Compound	Space group	Case	experiment	Method	Cell volume per atom [Å³ per atom]
Al3Co2	P-3m1	-	-	r²SCAN	13
OsCs2O2F4	C2/m	-	-	PBEsol	19
NiGe2	Pnnm	-	-	SevenNet-0 (machine-learned potential)	16
La3TeS2	P-3m1	-	-	PBEsol	27
AuZrGe2	P4/nmm	-	-	OFR2	18
BiLiRb2	Cmcm	-	-	r²SCAN+SOC	42
anatase HfO2	I41/amd	+1% uniaxial strain along [001]	unstrained HfO2 (P21/c): volume 11.53 Å³/atom (diffraction)	r²SCAN	14
D019 Co3W	P6_3/mmc	-2% equibiaxial strain in (0001)	unstrained Co3W (P63/mmc): volume 11.69 Å³/atom (diffraction)	r²SCAN+rVV10	11
BeCdSeTe	Pmm2	-	-	PET-OMAD-S (machine-learned potential)	25
ZnCdTl2F6	P4/mmm	under an applied pressure of 2 GPa	-	PBEsol+U	15
Al5Ru	Pmmm	-	-	PBEsol	15
Ga2Au2CaSr	P-3m1	under uniaxial strain of +1.5% in the [1-100] direction	-	r²SCAN	23
1T-TiS2	P-3m1	-	volume 19.14 Å³/atom (diffraction)	LDA	17
Ti4BN3	R-3m	-	-	GFN1-xTB (tight binding)	10
Cd2MgSe3	Cmc2_1	-2% equibiaxial strain in (001)	-	r²SCAN	27
ZrPd2Hg	Fmmm	-	-	r²SCAN	17
Ga2Al2PAs3	Pmm2	-	-	r²SCAN	22
Al3CuIr	I4mm	-	-	mBEEF	14
ZrAs	R3m	-	ZrAs (P63/mmc): volume 20.16 Å³/atom (diffraction)	MACE-MPA-0 (machine-learned potential)	20
Cd2Pb2ZnSe5	R3m	-	-	LDA	30
Ni3Ta4	P6/mmm	-	-	SevenNet-l3i5 (machine-learned potential)	15
GaOsNbSr	F-43m	-	-	HSE06	18
PbCd5Se6	C2/m	-	-	HSE03	24
Hg3ZnSe2Te2	Cmm2	-	-	PET-OMAD-S (machine-learned potential)	30
ScSbSe3	P2_1/m	-	-	r²SCAN+D3(BJ)	26
IrSrGe3	Fmm2	-	-	r²SCAN	20
Ni2ZnCa2	Immm	+1.6% equibiaxial strain in (100)	-	r²SCAN	19
AlPd3	I4/mcm	-	-	PET-OMat-S (machine-learned potential)	15
GaAs	P4_2/mnm	+1.2% equibiaxial strain in (001)	unstrained GaAs (F-43m): volume 22.59 Å³/atom (diffraction)	r²SCAN+D4	24
PtHf3Se8	P-3m1	-1.6% equibiaxial strain in (0001)	-	r²SCAN+D3(BJ)	24
Ag2BaSiSe2S2	Fmm2	-	-	MS1	25
CsNa2RhCl6	R-3	-	-	r²SCAN	31